Computed values

Crystal, Space group, Case, Method, Remark, Highest spin moment of any atom [Bohr magnetons], experiment
double perovskite Cl6Cs2NaTb, -, -, PBEsol, -, 5.856, -
pyrochlore Mn2O7Sc2, -, -, PBEsol+U, -, 2.918, -
CuFeO3, #148, -, r2SCAN, not the ground state, 1.889, -
AlIn2N4Sc, #156, "neutral vacancy on the aluminum sublattice, supercell of 32 atoms", r2SCAN, doubtful, 0.530, -
cubic potassium bismuthide, -, "neutral copper in an interstitial position, supercell of 32 atoms", HSE06, -, 0.021, -
VMoO5, P4/n, "W substituting for Mo, 1 in 4", HSE06, -, 0.749, -
UO2, Fm-3m, -, PBEsol+U, -, 1.790, "ordered moment = 1.74 μB (fluorite, for U, 5 K)"
FO31Si4Zr12, #8, -, optB88-vdW, "doubtful: the moment doesn't fit the electron count, so bands are partly filled on this k-mesh", 0.460, -